[r2SCAN meta-GGA] rhombohedral SnCaC2O6 (R-3), +3% biaxial strain parallel to (0001): energy relative to the unstrained cell = 7.380 meV/atom, mean in-plane stress, positive in tension = 3.139 GPa
[vdW-DF-cx] rhombohedral Cu2Au6Ca3Ba (R3m): density of states within about 0.4 eV of the Fermi level = 0.508 states/eV per atom
[PET-MAD-S 1.6 (machine-learned potential)] monoclinic In3AsS3 (P2_1/m): energy of formation = -0.5 eV/atom
[r2SCAN meta-GGA] tetragonal Ta2AlLaO8 (I-4): volume = 12 Å³/atom
[SevenNet-l3i5 (machine-learned potential)] cubic MnAg2I6 (Fm-3m) (remark: without LO-TO splitting): top optical phonon = 220 cm-1
[r2SCAN meta-GGA] Sr2HfTiO6 (P4/mmm), at 10 GPa: volume = 12 Å³/atom
[PET-OMat-S (machine-learned potential)] Ta5Al (C2/m): volume = 18 Å³/atom
[PBE0-1/3] H4CdO2F2 (C2/m), on the lattice of H4NiO2F2: computed smallest direct gap = 7.754 eV
[HSE06 hybrid DFT] monoclinic Sn6Ru5Co (C2/m), +1.2% biaxial strain parallel to (001) (remark: doubtful: the cell isn't fully relaxed): density of states within about 0.4 eV of the Fermi level = 0.333 states/eV per atom, spin polarisation near the Fermi level = -28.22 %, largest spin moment on one atom = 1.986 μB, energy relative to the unstrained cell = -19.63 meV/atom, mean in-plane stress, positive in tension = 2.593 GPa
[Hartree-Fock] tetragonal AlGa4CuTe8 (P-42m), -1.5% strain applied along the [001] axis: computed band gap = 6.3 eV
[DFT (PBEsol)] tetragonal CuUAs2 (P4/nmm), +1% biaxial strain parallel to (001): volume = 18 Å³/atom
[r2SCAN meta-GGA] tetragonal NiFeZr6 (I4/mmm): density of states within about 0.2 eV of the Fermi level = 0.954 states/eV per atom, spin polarisation near the Fermi level = -12.94 %, largest spin moment on one atom = 1.563 μB
[rVV10] tetragonal C5H12Se4 (I-4): volume = 12 Å³/atom
[HSE06 hybrid DFT] trigonal Ga2AlAg3S6 (P31c), +1.6% strain applied along the [11-20] axis: computed band gap = 2.0 eV
[r2SCAN meta-GGA] monoclinic VMgF5 (C2/c): net moment = 0.3 μB/atom
[PET-MAD-S 1.6 (machine-learned potential)] Li2CdSiS2Se2 (C2): energy of formation = -1.1 eV/atom
[RS-DDH] rhombohedral HgMg3TeSe3 (R3m): computed band gap = 2.1 eV
[DFT (PBEsol)] rhombohedral GaCu2AuMg4 (R-3m): energy of formation = -0.2 eV/atom
[optPBE-vdW] trigonal HfS2O6 (P-3m1): mean electron mass = 0.89 m_e
[DFT-LDA] rhombohedral PdSrBr6 (R-3) (remark: without LO-TO splitting): top optical phonon = 253 cm-1
[MEAM (force field)] cubic Al (Im-3m), at a pressure of 5 GPa: volume = 16 Å³/atom; vs observed: Al (Fm-3m) at ambient pressure: volume 16.41 Å³/atom (diffraction)
[PET-OMAD-S (machine-learned potential)] A15 V3Ge (Pm-3n), +1% uniaxial strain along [110]: energy relative to the unstrained cell = 0.702 meV/atom, uniaxial stress, positive in tension = 1.747 GPa
[GFN1-xTB (tight binding)] tetragonal B2AsN (P-4m2): mean electron mass = 0.76 m_e
[DFT (PBEsol)] Heusler Co2FeGe (Fm-3m), -2% biaxial strain parallel to (110): mean Fermi velocity = 2.206 10⁵ m/s, spin polarisation near the Fermi level = -66.45 %, largest spin moment on one atom = 2.748 μB, energy relative to the unstrained cell = 11.53 meV/atom, mean in-plane stress, positive in tension = -8.071 GPa